DFT results

Calculations on α-quartz germanium(IV) oxide in P3_121 (-1% uniaxial strain along [0001]) with AM05 yield an effective mass of electrons of 0.43 m₀.

With DFT-r2SCAN, we obtain for Zr2NbB4 in Immm a theoretical density of 6.534 g/cc, a ⟨d_NN⟩ of 2.104 angstrom, a length of lattice vector a of 3.166 angstrom, a cell parameter along the b axis of 3.449 angstrom, a length of lattice vector c of 14.83 angstrom and an avg. NN distance at the Zr site (7 neighbors) of 2.557 angstrom.

Calculations on Ta2MoS4Se2 in P-6m2 (-3% biaxial strain in the (0001) plane) with DFT (LDA) yield a N(E) within ~0.2 eV of E_F of 0.558 states/eV per atom, an energy relative to the unstrained structure of 29.26 meV/atom and a mean biaxial stress (tension positive) of -8.524 GPa.

With PET-MAD-S 1.6 (machine-learned potential), we obtain for Si (elemental silicon) in Ia-3 a V/N of 18.4 Å^3/atom. In the lab, it shows a volume of 18.26 Å³/atom (diffraction).

With DFT-HSE06, we obtain for Be2Zn3S3Te2 in R3m (+1.8% shear strain between [0001] and [1-100]) a calculated minimum direct energy gap of 1.495 eV, a reciprocal of the direction-averaged inverse hole effective mass of 0.310 m₀, an energy relative to the unstrained structure of 0.610 meV/atom and a shear stress of 0.516 GPa.

Calculations on ordered CaAuAs0.5Sb0.5 in P3m1 with DFT-HSE06 yield a N(E) within ~0.2 eV of E_F of 0.025 states/eV per atom.

Calculations on MnGe2 in I4/mmm with PET-OMat-S (machine-learned potential) yield a Voigt–Reuss–Hill shear modulus of 67.39 GPa, an isotropic Young's modulus in the Voigt–Reuss–Hill (VRH) scheme of 174.9 GPa, a stiffness matrix element C11 of 203.3 GPa, a stiffness matrix element C12 of 139.3 GPa, a stiffness matrix element C13 of 103.3 GPa and a stiffness matrix element C33 of 201.8 GPa.

With DFT-PBEsol, we obtain for Al2In2SbTe3 in Imm2 a length of lattice vector a of 5.937 angstrom, a cell parameter along the b axis of 5.991 angstrom, a length of lattice vector c of 11.86 angstrom, a theoretical density of 6.203 g/cc and a ⟨d_NN⟩ of 2.866 angstrom.